* MgZnO2 in R-3m, ε = +2% along [1-100], all other strain components zero: DFT (PBEsol) (remark: without LO-TO splitting) ω_max(Γ) 522 cm-1
* Ge2Si in I-4m2: PET-MAD-S 1.6 (machine-learned potential) (remark: without LO-TO splitting) ω_max(Γ) 398 cm-1
* SrTiO3 in R3m: DFT (PBEsol) (remark: without LO-TO splitting) ω_max(Γ) 545 cm-1; vs experimental value: SrTiO3 (cubic perovskite, Pm-3m): highest zone-centre phonon = 544 cm⁻¹ (single crystal, 300 K, infrared ellipsometry)
* SnHf2SiO8 in Cmm2: SevenNet-0+D3(BJ) (machine-learned potential) (remark: without LO-TO splitting) ω_max(Γ) 813 cm-1
* tetragonal germanium oxide: DFT-LDA (remark: without LO-TO splitting) ω_max(Γ) 841 cm-1; vs experimental value: highest zone-centre phonon = 870 cm⁻¹ (rutile, B2g Raman)
* MnFe in P4/mmm, -4.5% (100) biaxial strain: MEAM (force field) (remark: without LO-TO splitting) ω_max(Γ) 234 cm-1
* SnGeO4 in I-4m2, ε = +2.4% along [001], all other strain components zero: DFT (PBE) (remark: without LO-TO splitting) ω_max(Γ) 738 cm-1
* HfSiC2 in P3m1: DFT (PBE) (remark: without LO-TO splitting) ω_max(Γ) 803 cm-1
* Hf4AuAgAl6 in C2/m: MACE-MPA-0 (machine-learned potential) (remark: without LO-TO splitting) ω_max(Γ) 408 cm-1
* Ge3Si in C2/m, -1.6% (100) biaxial strain: GFN1-xTB (tight binding) (remark: without LO-TO splitting) ω_max(Γ) 405 cm-1
* NaLiCu2Se2 in P4mm: DFT (PBEsol) (remark: without LO-TO splitting) ω_max(Γ) 217 cm-1
* Al2PAs in R3m, +2.4% (0001) biaxial strain: DFT (PBE) (remark: without LO-TO splitting) ω_max(Γ) 402 cm-1